orthorhombic AlCo6Mn5 (Cmmm) by DFT-r2SCAN => volume 11.4 Å^3/atom
triclinic BeZn11Cd11HgO24 (P1) by B3LYP => volume 14.2 Å^3/atom
NiV9O15 (P-1) by DFT-r2SCAN => volume 9.9 Å^3/atom
orthorhombic Ni2LaAs2 (Pnma) by DFT-r2SCAN => volume 17.9 Å^3/atom
monoclinic RuBa3O6 (P21/c) by r2SCAN+rVV10 => volume 16.4 Å^3/atom
Fe2Co4PdPt8Al (P4/mmm) by DFT-r2SCAN => volume 13.8 Å^3/atom
tetragonal Pt26Nd9B10 (I4/mmm) by DFT-r2SCAN => volume 16.3 Å^3/atom
MnPd8Cu2 (C2/m) by DFT-r2SCAN => volume 14.3 Å^3/atom
BaNb8O14 (P-3m1) by DFT-r2SCAN => volume 12.3 Å^3/atom
HgAl2S4 (I-42m) by r2SCAN+rVV10 => volume 22.1 Å^3/atom; vs observed: HgAl2S4 (I-4): volume = 22.07 Å³/atom (diffraction)
n = 3 Ruddlesden–Popper Ti3Sr4O10 by DFT-HSE06 => volume 12.5 Å^3/atom
monoclinic Th12AlCs23Se36 (Cm) by HSEsol => volume 37.0 Å^3/atom